Calculated properties

When CuAu-I ordered InGaAs2 (space group P-4m2) is calculated with TASK, the median energy of the optical transitions is 4.626 eV.
We ran PET-MAD-S 1.6 (machine-learned potential) on Al5NPAs3 (space group R3m, No. 160) and found that its bulk modulus is 83 GPa.
When V7Ge (vanadium germanide) (space group Pm-3, No. 200) is calculated with MS-PBEl, the density of states within about 0.2 eV of the Fermi level is 0.925 states/eV per atom.
We ran r2SCAN meta-GGA on Sc4As2PSe (space group P4/mmm, No. 123) and found that its density of states within about 0.2 eV of the Fermi level is 0.214 states/eV per atom, its shear modulus (Hill average) is 65.27 GPa, its Young's modulus (Hill average) is 159.5 GPa, its elastic constant C11 is 214.1 GPa, its elastic constant C12 is 36.38 GPa and its elastic constant C13 is 36.29 GPa.
When CaF2-type FeSi2 (+0.5% isotropic strain within the (111) plane) is calculated with MACE-MPA-0 (machine-learned potential), the volume is 13 Å³/atom. In the lab, unstrained FeSi2 (P4/mmm) shows a volume of 12.88 Å³/atom (diffraction).
We ran HSE06 hybrid DFT on IrIn4 (space group Im-3m) and found that its density of states within about 0.2 eV of the Fermi level is 0.678 states/eV per atom.
When RbAu2PSe4 (space group I222, No. 23) (+1.5% isotropic strain within the (001) plane) is calculated with DFT (PBEsol), the mean electron mass is 0.77 m_e.
We ran BEEF-vdW on CdZn3SnO6 (cadmium zinc tin oxide) (space group R3m, No. 160) (+2.25% [1-100]/[0001] shear strain) and found that its energy relative to the unstrained cell is 0.659 meV/atom and its shear stress is 0.728 GPa.